DFT results

SrAg3Si2 [P6/mmm] by revTPSS => formation energy from the elements -0.08 eV per atom
orthorhombic Rb2Li2ZrTe4 [C222, orthorhombic] by PBEsol => orientationally averaged effective hole mass (harmonic average) 0.619 m_0, G_Hill 8.16 GPa, E_Hill 20.58 GPa, Poisson's ratio (Hill) 0.260, polycrystalline longitudinal sound velocity 2.448 km s⁻¹, polycrystalline shear wave velocity 1.394 km s⁻¹
cubic Li3PO4 [P-43m, cubic] by PBEsol => lowest zone-centre optic mode frequency (negative when imaginary) 193.4 cm⁻¹
monoclinic Ca4PNBr2 [P2/m, monoclinic] by HISS => calculated direct gap E_g,dir 2.510 eV
monoclinic In3AlN2SbP [Cm, monoclinic] by PBEsol => ρ_calc 5.595 g cm⁻³, mean nearest-neighbour distance 2.192 Å, lattice constant a 14.23 Å, b 3.877 Å, lattice parameter c 6.725 Å, lattice angle β of the conventional cell 118.0 °
InAlBAs3 [P3m1] by LDA => incompressibility 76 GPa
L12 PtPd3 [Pm-3m] by HSE06 (remark: without LO-TO splitting) => top zone-centre optical mode 219 cm⁻¹
cubic TiNbMoCu [F-43m, cubic], (001) in-plane biaxial strain of -0.5% by r2SCAN => lowest zone-centre optic mode frequency (negative when imaginary) 171.8 cm⁻¹
NbAgGa2 [P4/mmm] by LDA (remark: doubtful) => average Fermi velocity 5.727 10⁵ m/s
MgAg2SnSe4 [I-4] by PBEsol => formation energy from the elements -0.45 eV per atom
Ta3Au [Cmmm] by MS-B86bl => volume 17.4 Å^3/atom [observed: Ta3Au (Pm-3n): volume 17.78 Å³/atom (diffraction)]
tetragonal Al4CN2O [I-42m, tetragonal] by HSE06 => calculated direct gap E_g,dir 3.618 eV
trigonal Sc2CH2 [P-3m1, trigonal], (0001) in-plane biaxial strain of +1% by PET-OMat-S (machine-learned potential) => volume 11.0 Å^3/atom
tetragonal PtGe [P4/nmm, tetragonal] by PBEsol => volume 15.7 Å^3/atom [observed: PtGe (Pnma): volume 16.08 Å³/atom (diffraction)]
rhombohedral La3FeBi [R3m, rhombohedral], under biaxial strain of +2% in the (0001) plane, other dimensions fixed by HSE12s+SOC => density of states within about 0.2 eV of the Fermi energy 0.673 states/eV per atom, strain-induced change in total energy 8.927 meV/atom, average in-plane stress (tensile positive) 2.210 GPa
tetragonal Cd5OTe4 [I-4m2, tetragonal] by r2SCAN => average electron effective mass 0.08 m_0
triclinic W8NbMo [P-1, triclinic] by PBEsol (remark: without LO-TO splitting) => top zone-centre optical mode 273 cm⁻¹
rhombohedral CsAg2RhF6 [R-3, rhombohedral], under uniaxial strain of +1.6% in the [11-20] direction by r2SCAN => volume 17.7 Å^3/atom
BeZn3S2Se2 [R3m] by PET-OMAD-S (machine-learned potential) => lowest zone-centre optic mode frequency (negative when imaginary) 49.23 cm⁻¹
rhombohedral CaCrF6 [R-3, rhombohedral] by HSE06 => maximum local spin moment 1.731 μ_B
InB3P2As2 [P3m1] by r²SCAN+D3(BJ)-ATM+SOC => formation energy from the elements -0.15 eV per atom
YAu2Ge2 [I4/mmm] by r2SCAN => lattice constant a 4.332 Å, lattice parameter c 10.53 Å, ρ_calc 10.55 g cm⁻³, mean nearest-neighbour distance 2.655 Å, min. Ge–1NN distance 2.393 Å, maximum first-shell Ge–neighbour separation r_max 2.599 Å
orthorhombic Pd2GeSi [Pmc2_1, orthorhombic], in the Ni2GeSi lattice by HSE12+SOC => density of states within about 0.2 eV of the Fermi energy 0.181 states/eV per atom
tetragonal Ag2CuNbTe4 [P-42m, tetragonal] by PET-OMAD-S (machine-learned potential) => incompressibility 24 GPa